DFT results

Compound  Space group  Case  Method  Remark  Calculated band gap [eV]  measured
zinc-blende LiF  F-43m  -  HSE06 hybrid DFT  -  10.11  LiF (Fm-3m): band gap 14.2 eV (single crystal, direct)
tetragonal RbTlCl$_{2}$  P4/mmm  -  r2SCAN+rVV10  -  3.14  -
tetragonal RaPdH$_{2}$  P4/mmm  -  r2SCAN+rVV10  -  0.00  -
cubic ScRhPdSn  F$\bar{4}$3m  -  r2SCAN meta-GGA  -  0.00  -
hexagonal NaSrP  P$\bar{6}$2m  -  HSE06 hybrid DFT  -  2.04  -
rhombohedral ordered InTe$_{0.5}$Se$_{0.5}$  R$\bar{3}$m  -  DFT (PBE)  -  0.00  -
triclinic NH$_{3}$OF$_{4}$  P1  -  HSE06 hybrid DFT  -  5.43  -
AuScGe2Se4  I4/mmm  -  HSE06 hybrid DFT  -  0.00  -
monoclinic SrBi$_{2}$Al$_{2}$O$_{7}$  C2/m  -  HSE06 hybrid DFT  -  4.12  -
tetragonal PrB$_{2}$C$_{2}$  P4/mbm  -  r2SCAN+rVV10  4f levels left out  0.00  -
Mg3InSb3  C2221  -  G0W0 with spin-orbit coupling  -  0.99  -
orthorhombic Ca$_{3}$C$_{3}$S  Aem2  -  BEEF-vdW  -  1.12  -
tetragonal OsBeGe  P4/nmm  -  r2SCAN meta-GGA  -  0.00  -
tetragonal HgCdSiTe$_{4}$  P$\bar{4}$2$_{1}$m  start: r²SCAN  GW (G0W0 from r2SCAN)  -  2.04  -
orthorhombic Zn$_{4}$SbBr$_{5}$  Pmm2  -  HSE06 hybrid DFT  -  1.21  -
K2Ce(BO3)2  R-3m  -  HSE06 hybrid DFT  -  3.14  -
Li6Mg3N4  P3m1  -  HSE06 hybrid DFT  -  2.10  -
rhombohedral strontium titanate  R$\bar{3}$c  -  HSE06 hybrid DFT  -  3.40  SrTiO3 (perovskite): band gap 3.2 eV (n-type anode, band-gap light photon energy)
tetragonal BeGa$_{2}$S$_{4}$  I$\bar{4}$  -  HSE06 hybrid DFT  -  3.88  -
rhombohedral AgSc(CO$_{3}$)$_{2}$  R$\bar{3}$  -  HSE06 hybrid DFT  -  4.77  -
Suzuki-type Li$_{6}$MgBr$_{8}$  Fm$\bar{3}$m  -  HSE06 hybrid DFT  -  5.96  -
cubic Li$_{3}$Cu  Pm$\bar{3}$m  -  r2SCAN meta-GGA  -  0.00  -
trigonal BiAlTeO$_{6}$  P$\bar{3}$1c  -  HSE06 hybrid DFT  -  3.89  -
rhombohedral Li$_{2}$Tm$_{3}$PS$_{4}$  R$\bar{3}$m  -  r2SCAN meta-GGA  4f levels left out  1.03  -
beta-tin monosulfide  Cmcm  -  vdW-DF3-opt2  -  0.29  SnS (Pnma): band gap 1.01 eV (powder, diffuse reflectance spectroscopy)
defect chalcopyrite cadmium indium telluride  -  -  HSE06 hybrid DFT  -  1.66  band gap 1.15 eV (indirect)
zincblende magnesium telluride  -  -  GW (G0W0 from r2SCAN)  -  4.13  band gap 3.67 eV (2 K)
tetragonal LiCaAs  P4/nmm  -  HSE06 hybrid DFT  -  1.68  -
trigonal BaSn$_{2}$I$_{6}$  P$\bar{3}$1m  -  DD-r2SCANH with spin-orbit coupling  -  3.40  -
tetragonal SrAu$_{3}$Ge  I4mm  -  r2SCAN meta-GGA  -  0.00  -
monoclinic Hg$_{2}$Zn$_{2}$(SO$_{4}$)$_{3}$  C2  -  HSE06 hybrid DFT  -  4.54  -
low-temperature trithallium lead pentabromide  -  -  HSE06 hybrid DFT  -  3.69  -